First-principles data

We ran DFT-LDA on YSc<sub>2</sub>Rh<sub>3</sub>Ni<sub>3</sub>In<sub>3</sub> (Imm2) (remark: doubtful: it includes the strain energy of another functional's geometry) and found that its energy of mixing from ScRhNiIn and YRhNiIn in the F-43m structure is 3.700 meV/atom.
When RbAgPbF<sub>6</sub> (P312) (cell parameters taken from CsAgPbF<sub>6</sub>) is calculated with r²SCAN+SOC, the theoretical band gap is 1.60 eV.
When cuprite Cu<sub>2</sub>O ((111) plane strained biaxially by -1.5%) is calculated with PET-MAD-S 1.6 (machine-learned potential), the volume is 12.7 Å³/atom. Experiment gives unstrained Cu2O (Pn-3m) a volume of 12.96 Å³/atom (diffraction).
When moissanite-6H (SiC) is calculated with HSE06+BSE, the refractive index at 589 nm with excitons is 2.660. As measured, SiC (P63mc) has a refractive index of 2.72 (6H).
When Sr<sub>2</sub>GaSi (C2) is calculated with HSE06 hybrid DFT, the volume is 29.6 Å³/atom.
When Na<sub>4</sub>SiCN<sub>4</sub> (C2/m) is calculated with PET-MAD-S 1.6 (machine-learned potential), the shear modulus (Hill average) is 14.24 GPa, the Young's modulus (Hill average) is 38.29 GPa, the Poisson's ratio (Hill average) is 0.345, the longitudinal speed of sound in a polycrystal is 5.290 km/s, the transverse speed of sound in a polycrystal is 2.574 km/s and the elastic Debye temperature is 352.8 K.
When Ta<sub>3</sub>Pd (Pm-3n) is calculated with EAM (force field), the lowest optical phonon at the zone centre (negative if imaginary) is 74.79 cm⁻¹.
When BaRh<sub>2</sub>AsP (I4mm) is calculated with DFT (PBEsol), the elastic constant C33 is 108.9 GPa, the elastic constant C44 is 39.48 GPa, the Drude plasma energy (mean over directions) is 4.138 eV, the Drude plasma energy (in the basal plane) is 4.167 eV, the Drude plasma energy (along c) is 4.079 eV and the resistivity times mean free path, ρλ (mean over directions) is 14.43 10⁻¹⁶ Ω m².